First-principles data

formula	symmetry	expt.	functional	result
tantalum monoboride	Pnma	-	PBEsol	magnetic moment 0.00 Bohr magnetons per atom
zircon-type scandium arsenate	-	-	an optimally tuned hybrid (PBE-based, with a spin-orbit correction)	calculated smallest vertical gap minus fundamental gap at the optimally tuned hybrid level 0.00 eV
AuLi3Se2	Ibam	-	HSE06	calculated Eg (direct) 3.03 eV; crystallographic density Dx 5.32 g/cm³; energy relative to competing phases -5 meV/atom
arsenic oxychloride	P21	-	HSE06	calculated Eg (direct) 3.93 eV
HgSiTe4Zn	I-4	-	evGW0	calculated electronic band gap 1.86 eV
K2C2O4	Cmmm	K2C2O4 (Pbam): volume 14.35 Å³/atom (diffraction)	r²SCAN	volume per atom 14.5 Å³ per atom
AsIn3Se3	R3m	-	r2SCAN+rVV10	effective hole mass mh* along the direction of largest mass 1.87 mₑ; VB1–VB2 splitting at the VBM 0.36 eV; smallest vertical gap to the next band up among states near the conduction band edge 1.03 eV; smallest separation ΔE_min to the next band for near-edge hole states 0.24 eV
AlAuHf	F-43m	-	r²SCAN	crystallographic density Dx 11.01 g/cm³; energy relative to competing phases 20 meV/atom; cohesive energy of the solid 5.08 eV per atom
Br7Ca2Cs3	I4/mmm	-	r2SCAN+rVV10	max. Brillouin FOM (n⁷p²/ρv) 248 10⁻⁹ m² s/kg; pressure coefficient of the mean refractive index 25.46 10⁻³ per GPa; maximum acousto-optic figure of merit M2 for longitudinal waves 18.88 10⁻¹⁵ s³/kg
L12 PbPt3	-	-	r2SCANh	crystallographic density Dx 19.38 g/cm³
Mg2NiSn	F-43m	-	r2SCAN+rVV10	crystallographic density Dx 5.49 g/cm³; cohesive energy of the solid 3.04 eV per atom; electronic DOS g(EF) 0.331 per eV per atom
Ba4Bi2O	I4mm	-	r2SCAN+rVV10	volume per atom 37.1 Å³ per atom
technetium heptafluoride	Aea2	-	r2SCAN+rVV10	magnetic moment 0.00 Bohr magnetons per atom
As2CaO6	P-31m	-	G₀W₀@r2SCAN	one-shot GW gap Eg to which the spectrum is adjusted 6.66 eV; calculated Eg (G0W0) 6.66 eV
BaS2Tl2	P-3m1	-	r²SCAN	magnetic moment 0.00 Bohr magnetons per atom
Cu3SSe2	Amm2	-	r²SCAN	magnetic moment 0.00 Bohr magnetons per atom
Al3Sb3Se2Zn2	Imm2	-	r2SCAN+rVV10	magnetic moment 0.00 Bohr magnetons per atom
hafnium disulfide	P42/mnm	-	r2SCAN+rVV10	magnetic moment 0.00 Bohr magnetons per atom
Cl6Cs2InLi	Fm-3m	-	r2SCAN+rVV10	crystallographic density Dx 3.72 g/cm³; energy relative to competing phases -12 meV/atom; cohesive energy of the solid 3.40 eV per atom
LiPdCu2	P4/mmm	-	r²SCAN	crystallographic density Dx 8.07 g/cm³; energy relative to competing phases 10 meV/atom; cohesive energy of the solid 3.56 eV per atom; electronic DOS g(EF) 0.28 per eV per atom
GeLa3Tl4	I4/mcm	-	a learned potential, at 300 K with vibrations, on a structure that the potential relaxed and DFT didn't	mean atomic volume at T = 300 K from a machine-learned force field with lattice vibrations 28.26 Å³ per atom
Ca2Cu2Ga	Immm	-	r²SCAN	spectral width of the transparent region above the lowest plasmon frequency 0.00 eV; bandwidth of hyperbolic dispersion 0.00 eV; C* (CIE L*C*h) 7; L* colour parameter 85; a* (+ red, − green) -2; colour coordinate b* 7
MoO3·H2O	P-1	-	r2SCAN+D4	volume per atom 11.0 Å³ per atom
Cs2F6GaLi	P-3m1	-	r²SCAN	electronic contribution to the dielectric constant 2.18; frequency of the lowest Γ-point optical mode 47 cm^-1; max. Gamma-point phonon frequency (incl. LO/TO splitting) 574 cm^-1